Computed values

Cu3In2AlO6, (100) thin film, ~14 Å thick, indexed on the ordered crystal's axes / optB86b-vdW / electron affinity χ 5.68 eV
CuMgZnGaS4 [I-4, tetragonal] / PBEsol / formation energy -0.85 eV/atom
BaSrNb2O6 [P4/mmm, tetragonal], neutral point defect Vac_O (4-fold site), 30 atoms/cell / r2SCAN / density of states within about 0.4 eV of the Fermi energy 0.315 states/eV per atom
FeVS2Te2 [Cm, monoclinic], ultrathin sheet, 2L / PBE+D3(BJ) (remark: doubtful) / electron work function 4.18 eV
Zr4Al2CN [P-3m1, trigonal], point defect Ti_Zr (next to 3 N), 1-in-16 replacement / PBEsol / lattice parameter a 3.250 angstrom / lattice constant c 14.30 angstrom / mean distance between the dopant and its 3 nearest neighbours 2.127 angstrom / lattice volume change on a per-atom basis -1.182 %
Ca3S2Se [P-6m2, hexagonal], (11-20) surface plane, 8.0 Å thin film / LDA (remark: doubtful: it includes the strain energy of another functional's geometry) / surface energy σ 0.87 J/m^2
Li2ZnGe [F-43m, cubic], (110) surface plane, 8.6 Å thin film / PBE+D3(BJ) (remark: doubtful: it includes the strain energy of another functional's geometry) / surface energy σ 1.04 J/m^2
WSeTe [P63mc], sheet, 1 layer / rVV10 (remark: doubtful) / ionisation energy 5.39 eV
MnAu2 [I4/mmm, tetragonal], (001) surface plane, 8.6 Å thin film / PBE (remark: doubtful: it includes the strain energy of another functional's geometry) / surface energy σ 1.16 J/m^2
In4SiGe3O14 [R-3m, rhombohedral] / SevenNet-0+D3(BJ) (machine-learned potential) / formation energy -1.87 eV/atom
RuRhAl2 [P4/mmm] / revTPSS / mixing energy relative to RhAl and RuAl in the Pm-3m structure -44.81 meV/atom
MgZn5O6 [C2, monoclinic], (100) surface plane, 4.8 Å thin film / PBE+D3(BJ) (remark: doubtful: it includes the strain energy of another functional's geometry) / surface energy σ 1.29 J/m^2
wurtzite cadmium sulfide, (11-20) surface plane, 10.3 Å thin film / HSE06@PBE / electron affinity χ 4.05 eV; vs lab value: CdS (P63mc): electron affinity = 4.8 eV (single crystal, photoemission)
CoFe [Cmmm, orthorhombic], (010) surface plane, 16.0 Å thin film / PET-OMat-S (machine-learned potential) / surface energy σ 2.30 J/m^2
SnSi2Ge3 [P3m1, trigonal], (11-20) surface plane, hydrogen-terminated film, 4.0 Å thick / PET-OMat-S (machine-learned potential) / surface energy referenced to the bulk and molecular H2 0.151 J/m^2
rutile-type cobalt(II) fluoride, point defect Al_Co, doped at 1 in 8, biaxially strained by -1.6% in the (001) plane / r2SCAN / calculated electronic gap between occupied and empty levels 0.000 eV
CuGaAsBr [R3m, rhombohedral], (11-20) surface plane, 6.1 Å thin film / PBE / average nearest-neighbour interatomic distance 2.402 angstrom / film thickness measured between the outermost atomic centers 4.709 angstrom / minimum interatomic distance 2.327 angstrom
rhombohedral Sb2Se3 [R-3m], sheet, 1 layer / HSE06 / calculated E_gap 1.01 eV; vs lab value: bulk Sb2Se3 (Pnma): band gap = 1.2 eV (300 K)
InGaAlAs3 [Imm2, orthorhombic], (010) surface plane, 6.2 Å thin film / PBEsol / electron affinity χ 4.78 eV
t-tellurium, (0001) surface plane, 6.0 Å thin film / r2SCAN / ionisation energy 5.85 eV; vs lab value: Te (P3121): ionisation energy = 4.9 eV (photoemission threshold)
ReSSe [P-3m1, trigonal] / PBE+D3(BJ) / lattice parameter a 3.142 angstrom / lattice constant c 12.51 angstrom / volumetric mass density 9.228 g/cm3 / average nearest-neighbour interatomic distance 2.432 angstrom / mean interlayer spacing ⟨d⟩ 6.254 angstrom
AlBN2 [P3m1, trigonal], (11-20) surface plane, 8.6 Å thin film / rVV10 / ionisation energy 5.33 eV
Ge2SbAlSe5 [P3m1, trigonal] / rev-vdW-DF2 / mean atomic volume 23.4 Å³/atom
CdI2-type MgI2 [P-3m1], neutral Mg-on-I antisite, 27-atom cell / r2SCANh / largest on-site spin moment 0.038 Bohr magnetons
HfSnSe4 [P2/m, monoclinic], ultrathin sheet, 1L / SevenNet-l3i5 (machine-learned potential) (remark: doubtful: it includes the strain energy of another functional's geometry) / formation energy -0.84 eV/atom
Hf2Pd [I4/mmm, tetragonal] / PBE / density of states within about 0.4 eV of the Fermi energy 0.666 states/eV per atom
chalcopyrite CuInS2 [I-42d], (110) surface, 7.9 Å film / revPBE / calculated lowest direct bandgap 0.700 eV; vs lab value: bulk CuInS2 (chalcopyrite, I-42d): band gap = 1.53 eV (300 K)
GaAlAsSb [P3m1, trigonal], (11-20) surface plane, 6.2 Å thin film / PBE / ionisation energy 5.03 eV
WMoN2 [P3m1, trigonal], (11-20) surface plane, 8.7 Å thin film / PBEsol / surface energy σ 1.53 J/m^2
NbWIr2O8 [Cmmm, orthorhombic], neutral point defect W_Ir, 24-atom cell, μ_i = μ_i(pure element) / optB88-vdW (remark: doubtful: it includes the strain energy of another functional's geometry) / formation energy E_f -2.54 eV
Be2AlNi3 [P-3m1, trigonal] / r2SCAN / mean atomic volume 9.8 Å³/atom
WC-type zirconium monotelluride, (11-20) surface plane, 11.4 Å thin film / PBE / calculated E_gap 0.00 eV